DFT results

compound  symmetry  case  experiment  method  remark  result
InSc2Y2N5  C2/m, no. 12  -  -  PBEsol  -  energy of formation -1.51 eV/atom
HgZnSeTe  P3m1, no. 156  -  -  SevenNet-0 (machine-learned potential)  -  elastic constant C44 11.43 GPa; Poisson's ratio (Hill average) 0.369; longitudinal speed of sound in a polycrystal 3.015 km/s; transverse speed of sound in a polycrystal 1.375 km/s; elastic Debye temperature 148.1 K
CdPb3SeTe3  Pmmm, no. 47  -3.6% uniaxial strain parallel to [010]  -  PBEsol  -  lattice constant a 4.434 Å; lattice constant b 6.078 Å; lattice constant c 8.789 Å; density 8.382 g/cm³; mean distance to the nearest neighbour 3.033 Å; shortest distance from Pb to its first shell of neighbours 3.039 Å
Pb2Cs2Cl3Br3  P-4m2, no. 115  external pressure of 1 GPa  -  PBE+D3  -  mean electron mass 0.20 m_e
MoPtTe4  P-6m2  -  -  rVV10  -  lowest optical phonon at the zone centre (negative if imaginary) 21.98 cm⁻¹
HgBe3S2Se2  R3m, no. 160  -  -  PET-OMat-S (machine-learned potential)  -  elastic constant C44 31.13 GPa
Hg2Na3  P4/mbm, no. 127  -  -  PBE  doubtful  density of states within about 0.2 eV of the Fermi level 0.547 states/eV per atom
WS2  -  nanosheet  -  PBEsol  -  mean in-plane Young's modulus of the sheet 148.1 N/m
SnFeNdGe  Immm, no. 71  -  -  PBE  -  energy of formation -0.34 eV/atom
chalcopyrite-type SnZnP2  -  -  -  WC  -  hole mass (harmonic mean over directions) 0.141 m_e
2H-SiC  -  ε_biax = +1.6% in the (10-10) plane, all other strains zero  unstrained SiC (α, P63mc): electron mass 0.6 m_e (averaged effective mass)  GFN1-xTB (tight binding)  -  mean electron mass 0.56 m_e
Zn2CdMgO4  Ima2, no. 46  -  -  TPSS  doubtful: it includes the strain energy of another functional's geometry  energy relative to the Pm order -0.375 meV/atom
BiMg2  Fm-3m, no. 225  -  -  MACE-MPA-0 (machine-learned potential)  without LO-TO splitting  top optical phonon 152 cm-1
cubic TiSrO3  Pm-3m, no. 221  -  volume 11.91 Å³/atom (diffraction)  PET-OMat-S (machine-learned potential)  -  volume 12.3 Å³/atom
Cu3In  Pm-3m  on the lattice of Ag3In  -  PBEsol  -  calculated band gap 0.00 eV
Hg2Zn5SeTe6  Imm2, no. 44  -  -  PET-MAD-S 1.6+D3(BJ) (machine-learned potential)  -  energy of formation -0.48 eV/atom
AlBP2  P1, no. 1  chemically ordered, P1  -  PBEsol  -  energy of formation -0.24 eV/atom
CsRbClI  P4mm  -  -  r2SCAN  -  calculated band gap 4.78 eV
NbTeF2  P4/mmm, no. 123  -  -  SevenNet-l3i5 (machine-learned potential)  -  volume 23.3 Å³/atom
BiNb  I41md, no. 109  biaxially strained by -1.6% in the (001) plane  -  PBE  -  strain normal to the (001) plane 2.469 %
Zn2CuO3  P3m1, no. 156  -  -  r2SCAN  -  density of states within about 0.4 eV of the Fermi level 0.438 states/eV per atom
ordered Mg0.25Zn0.75Te  P3m1, no. 156  -  -  PBEsol  doubtful: it includes the strain energy of another functional's geometry  energy of formation -0.47 eV/atom
AlSc2YN4  P1, no. 1  P1 configuration, 58% heteroatomic pairs  -  PBEsol  -  volume 11.4 Å³/atom
Au2SiP2  Cmcm, no. 63  -  -  LDA  -  density of states within about 0.2 eV of the Fermi level 0.308 states/eV per atom